First-principles data

Ca2AlBiO6 (I4/m)
functional: r2SCAN+D3(BJ)
remark: doubtful
hole mass (harmonic mean over directions): 1.774 m_e

TiFeO3 (Amm2)
functional: r²SCAN
volume: 11.7 Å³/atom
experiment: TiFeO3 (R-3): volume 10.53 Å³/atom (diffraction)

NaTlAu2Te2 (P-3m1)
functional: PBEsol
shear modulus (Hill average): 13.18 GPa
Young's modulus (Hill average): 35.41 GPa
elastic constant C11: 99.67 GPa
elastic constant C12: 70.76 GPa
elastic constant C13: 17.67 GPa
elastic constant C33: 27.80 GPa

Cu2ZnPbS2Se2 (Fmm2)
functional: PBEsol
elastic Debye temperature: 230.3 K